First-principles data

We ran SevenNet-l3i5 (machine-learned potential) on CoPt3Cu3 (Imm2) and found that its Hill-averaged shear modulus G_H is 36.88 GPa, its Young's modulus E in the Hill approximation is 104.4 GPa, its VRH Poisson's ratio is 0.415, its longitudinal acoustic velocity (polycrystalline average) is 4.163 km s⁻¹, its shear sound speed (polycrystalline) is 1.585 km s⁻¹ and its Debye temperature Θ_D from the average sound velocity is 224.8 K. When Zn3Pd2 (P4/mmm, tetragonal) is calculated with PET-OMat-S (machine-learned potential), the Hill-averaged shear modulus G_H is 34.20 GPa, the Young's modulus E in the Hill approximation is 93.28 GPa, the elastic stiffness coefficient c11 is 159.4 GPa, the elastic stiffness coefficient c12 is 82.23 GPa, the elastic stiffness coefficient c13 is 107.8 GPa and the elastic stiffness coefficient c33 is 118.2 GPa. We ran MACE-MPA-0 (machine-learned potential) on Cu2Zn3O5 (R3m) and found that its Hill-averaged shear modulus G_H is 25.62 GPa, its Young's modulus E in the Hill approximation is 72.03 GPa, its elastic stiffness coefficient c11 is 186.3 GPa, its elastic stiffness coefficient c12 is 111.5 GPa, its elastic stiffness coefficient c13 is 90.95 GPa and its elastic stiffness coefficient c33 is 185.0 GPa. When Si15C (Amm2, orthorhombic) is calculated with GFN1-xTB (tight binding), the Hill-averaged shear modulus G_H is 47.79 GPa and the Young's modulus E in the Hill approximation is 121.7 GPa. We ran MACE-MPA-0 (machine-learned potential) on MoZrTi2Ge4 (C2/m, monoclinic) and found that its Hill-averaged shear modulus G_H is 44.99 GPa, its Young's modulus E in the Hill approximation is 119.5 GPa, its VRH Poisson's ratio is 0.328, its longitudinal acoustic velocity (polycrystalline average) is 5.108 km s⁻¹, its shear sound speed (polycrystalline) is 2.584 km s⁻¹ and its Debye temperature Θ_D from the average sound velocity is 331.1 K. In experiments on Ti (P63/mmc), the shear modulus is 44 GPa (α (hcp), 293 K), the Young's modulus is 106 GPa (99.8-99.9% pure), the C11 is 162.4 GPa (single crystal, 300 K), the C12 is 92 GPa (α, hexagonal close-packed, single crystal, 298 K, adiabatic), the C13 is 69 GPa (hcp, single crystal, 298 K) and the C33 is 189.4 GPa (hcp, single crystal, 73 K). We ran GFN1-xTB (tight binding) on alpha-Ti (P63/mmc, hexagonal) and found that its Hill-averaged shear modulus G_H is 55.90 GPa, its Young's modulus E in the Hill approximation is 149.4 GPa, its elastic stiffness coefficient c11 is 242.6 GPa, its elastic stiffness coefficient c12 is 119.1 GPa, its elastic stiffness coefficient c13 is 106.2 GPa and its elastic stiffness coefficient c33 is 227.6 GPa. When CrAgRb2F6 (Fm-3m, cubic) is calculated with PBE, the Hill-averaged shear modulus G_H is 14.96 GPa, the Young's modulus E in the Hill approximation is 40.45 GPa, the elastic stiffness coefficient c11 is 67.28 GPa, the elastic stiffness coefficient c12 is 34.74 GPa, the elastic stiffness coefficient c44 is 14.14 GPa and the max. atomic spin moment m_s is 2.818 Bohr magnetons. When PbZnO2 (P4mm, tetragonal) is calculated with LDA, the Hill-averaged shear modulus G_H is 17.38 GPa, the Young's modulus E in the Hill approximation is 46.48 GPa, the elastic stiffness coefficient c11 is 132.9 GPa, the elastic stiffness coefficient c12 is 125.5 GPa and the elastic stiffness coefficient c13 is 23.36 GPa. We ran SevenNet-0 (machine-learned potential) on NbW3 (Cmmm) and found that its Hill-averaged shear modulus G_H is 24.01 GPa and its Young's modulus E in the Hill approximation is 69.79 GPa. When ReGe2 (C2/m, monoclinic) is calculated with PET-MAD-S 1.6 (machine-learned potential), the Hill-averaged shear modulus G_H is 83.92 GPa, the Young's modulus E in the Hill approximation is 208.9 GPa, the VRH Poisson's ratio is 0.245, the longitudinal acoustic velocity (polycrystalline average) is 4.683 km s⁻¹, the shear sound speed (polycrystalline) is 2.723 km s⁻¹ and the Debye temperature Θ_D from the average sound velocity is 355.4 K. We ran SevenNet-l3i5 (machine-learned potential) on TaCs2Cl6 (Fm-3m, cubic) and found that its Hill-averaged shear modulus G_H is 2.89 GPa, its Young's modulus E in the Hill approximation is 7.83 GPa, its elastic stiffness coefficient c11 is 11.73 GPa, its elastic stiffness coefficient c12 is 7.59 GPa, its elastic stiffness coefficient c44 is 3.62 GPa and its VRH Poisson's ratio is 0.354. When Al8P3NAs4 (R3m, rhombohedral) is calculated with MACE-MPA-0 (machine-learned potential), the Hill-averaged shear modulus G_H is 34.10 GPa, the Young's modulus E in the Hill approximation is 90.51 GPa, the elastic stiffness coefficient c11 is 137.6 GPa, the elastic stiffness coefficient c12 is 64.24 GPa, the elastic stiffness coefficient c13 is 57.76 GPa and the elastic stiffness coefficient c33 is 151.6 GPa. When ordered AlP0.5As0.5 (R3m, rhombohedral) is calculated with GFN1-xTB (tight binding), the Hill-averaged shear modulus G_H is 33.57 GPa, the Young's modulus E in the Hill approximation is 86.61 GPa, the elastic stiffness coefficient c11 is 122.1 GPa, the elastic stiffness coefficient c12 is 47.34 GPa, the elastic stiffness coefficient c13 is 38.04 GPa and the elastic stiffness coefficient c33 is 127.5 GPa. Measurements on CdS (P63mc) find a shear modulus of 15 GPa. Measurements on CdS (hexagonal, P63mc) find a Young's modulus of 42 GPa (polycrystal, 293 K). We ran PBE on zinc-blende CdS (F-43m) and found that its Hill-averaged shear modulus G_H is 17.40 GPa, its Young's modulus E in the Hill approximation is 47.09 GPa, its elastic stiffness coefficient c11 is 66.54 GPa, its elastic stiffness coefficient c12 is 46.96 GPa and its elastic stiffness coefficient c44 is 25.56 GPa. We ran MACE-MPA-0 (machine-learned potential) on RhBaSrO4 (I4mm, tetragonal) and found that its Hill-averaged shear modulus G_H is 45.44 GPa, its Young's modulus E in the Hill approximation is 118.3 GPa, its elastic stiffness coefficient c11 is 166.7 GPa, its elastic stiffness coefficient c12 is 66.81 GPa, its elastic stiffness coefficient c13 is 61.47 GPa and its elastic stiffness coefficient c33 is 182.2 GPa. We ran MACE-MPA-0 (machine-learned potential) on NiRuSi4 (R-3m, rhombohedral) and found that its Hill-averaged shear modulus G_H is 18.15 GPa, its Young's modulus E in the Hill approximation is 52.38 GPa, its elastic stiffness coefficient c11 is 172.1 GPa, its elastic stiffness coefficient c12 is 139.0 GPa, its elastic stiffness coefficient c13 is 135.7 GPa and its elastic stiffness coefficient c33 is 234.9 GPa. When CdI2-type MgBr2 (P-3m1, trigonal) is calculated with PBEsol+D3, the Hill-averaged shear modulus G_H is 15.51 GPa, the Young's modulus E in the Hill approximation is 38.87 GPa, the elastic stiffness coefficient c11 is 68.00 GPa, the elastic stiffness coefficient c12 is 18.74 GPa and the elastic stiffness coefficient c13 is 11.28 GPa. When RbTeSeO6 (Imma, orthorhombic) is calculated with SevenNet-l3i5 (machine-learned potential), the Hill-averaged shear modulus G_H is 68.93 GPa and the Young's modulus E in the Hill approximation is 168.9 GPa. When CdCuMg2 (Fm-3m, cubic) is calculated with SevenNet-0 (machine-learned potential), the Hill-averaged shear modulus G_H is 10.45 GPa, the Young's modulus E in the Hill approximation is 29.67 GPa, the elastic stiffness coefficient c11 is 64.38 GPa, the elastic stiffness coefficient c12 is 60.11 GPa, the elastic stiffness coefficient c44 is 25.51 GPa and the VRH Poisson's ratio is 0.420. As measured, BP (F-43m) has a shear modulus of 136 GPa and a Young's modulus of 324 GPa. We ran BLYP on wurtzite BP and found that its Hill-averaged shear modulus G_H is 160.0 GPa, its Young's modulus E in the Hill approximation is 353.1 GPa, its elastic stiffness coefficient c11 is 382.1 GPa, its elastic stiffness coefficient c12 is 45.55 GPa and its elastic stiffness coefficient c13 is 15.03 GPa. When AlGa2P3 (P3m1) is calculated with r2SCAN, the Hill-averaged shear modulus G_H is 55.71 GPa, the Young's modulus E in the Hill approximation is 138.3 GPa, the elastic stiffness coefficient c11 is 173.4 GPa, the elastic stiffness coefficient c12 is 52.86 GPa and the elastic stiffness coefficient c13 is 41.46 GPa. In experiments on AlAs (F-43m), the shear modulus is 42.4 GPa and the Young's modulus is 116 GPa. We ran PBEsol on wurtzite AlAs and found that its Hill-averaged shear modulus G_H is 38.13 GPa, its Young's modulus E in the Hill approximation is 97.26 GPa, its elastic stiffness coefficient c11 is 128.4 GPa, its elastic stiffness coefficient c12 is 50.43 GPa and its elastic stiffness coefficient c13 is 36.29 GPa. We ran PET-OMat-S (machine-learned potential) on CoLa2O4 (I4/mmm, tetragonal) and found that its Hill-averaged shear modulus G_H is 57.74 GPa, its Young's modulus E in the Hill approximation is 145.7 GPa, its elastic stiffness coefficient c11 is 189.7 GPa, its elastic stiffness coefficient c12 is 7.10 GPa, its elastic stiffness coefficient c13 is 83.09 GPa and its elastic stiffness coefficient c33 is 234.3 GPa. We ran r2SCAN on 2H-Si0.5Ge0.5 and found that its Hill-averaged shear modulus G_H is 62.31 GPa, its Young's modulus E in the Hill approximation is 150.1 GPa, its energy difference ΔE with respect to the P-6m2 phase is 3.97 meV/atom, its VRH Poisson's ratio is 0.205 and its Vickers hardness (empirical model) is 9.408 GPa. When Pt2Co3Si10 (C2/m, monoclinic) is calculated with MACE-MPA-0 (machine-learned potential), the Hill-averaged shear modulus G_H is 46.61 GPa, the Young's modulus E in the Hill approximation is 128.1 GPa, the elastic stiffness coefficient c11 is 233.0 GPa, the elastic stiffness coefficient c12 is 126.8 GPa, the elastic stiffness coefficient c13 is 139.1 GPa and the elastic stiffness coefficient c33 is 256.4 GPa. When Na5Cl4Br (I4/mmm) is calculated with PBEsol, the Hill-averaged shear modulus G_H is 14.44 GPa, the Young's modulus E in the Hill approximation is 36.24 GPa, the elastic stiffness coefficient c11 is 42.84 GPa, the elastic stiffness coefficient c12 is 20.02 GPa and the elastic stiffness coefficient c13 is 10.91 GPa. We ran PBEsol on ordered Ge0.875Sn0.125 (Cm, monoclinic) and found that its Hill-averaged shear modulus G_H is 40.87 GPa, its Young's modulus E in the Hill approximation is 100.6 GPa, its VRH Poisson's ratio is 0.231, its Vickers hardness (empirical model) is 6.172 GPa, its longitudinal acoustic velocity (polycrystalline average) is 4.662 km s⁻¹ and its shear sound speed (polycrystalline) is 2.759 km s⁻¹. When BiInTe (P3m1, trigonal) is calculated with PET-OMAD-S (machine-learned potential), the Hill-averaged shear modulus G_H is 5.17 GPa, the Young's modulus E in the Hill approximation is 14.88 GPa, the elastic stiffness coefficient c11 is 47.15 GPa, the elastic stiffness coefficient c12 is 36.86 GPa, the elastic stiffness coefficient c13 is 36.87 GPa and the elastic stiffness coefficient c33 is 58.66 GPa. When Al6CuNi3Co2 (Cm, monoclinic) is calculated with EAM (force field), the Hill-averaged shear modulus G_H is 24.34 GPa, the Young's modulus E in the Hill approximation is 67.65 GPa, the VRH Poisson's ratio is 0.390, the longitudinal acoustic velocity (polycrystalline average) is 4.990 km s⁻¹, the shear sound speed (polycrystalline) is 2.121 km s⁻¹ and the Debye temperature Θ_D from the average sound velocity is 301.4 K. We ran MACE-MPA-0 (machine-learned potential) on GaSc2YN4 (R-3m, rhombohedral) (on the lattice of YSc2InN4) and found that its Hill-averaged shear modulus G_H is 56.42 GPa, its Young's modulus E in the Hill approximation is 148.2 GPa, its elastic stiffness coefficient c11 is 271.6 GPa, its elastic stiffness coefficient c12 is 90.27 GPa, its elastic stiffness coefficient c13 is 46.69 GPa and its elastic stiffness coefficient c33 is 283.1 GPa. When Ge8Se3Te5 (Cm) is calculated with PET-OMAD-S (machine-learned potential), the Hill-averaged shear modulus G_H is 25.91 GPa, the Young's modulus E in the Hill approximation is 64.22 GPa, the VRH Poisson's ratio is 0.239, the longitudinal acoustic velocity (polycrystalline average) is 3.509 km s⁻¹, the shear sound speed (polycrystalline) is 2.055 km s⁻¹ and the Debye temperature Θ_D from the average sound velocity is 233.2 K. When Ba2Ag2PBi (P-6m2, hexagonal) is calculated with SevenNet-0 (machine-learned potential), the Hill-averaged shear modulus G_H is 13.98 GPa, the Young's modulus E in the Hill approximation is 37.46 GPa, the elastic stiffness coefficient c11 is 66.03 GPa, the elastic stiffness coefficient c12 is 44.02 GPa, the elastic stiffness coefficient c13 is 23.16 GPa and the elastic stiffness coefficient c33 is 49.82 GPa.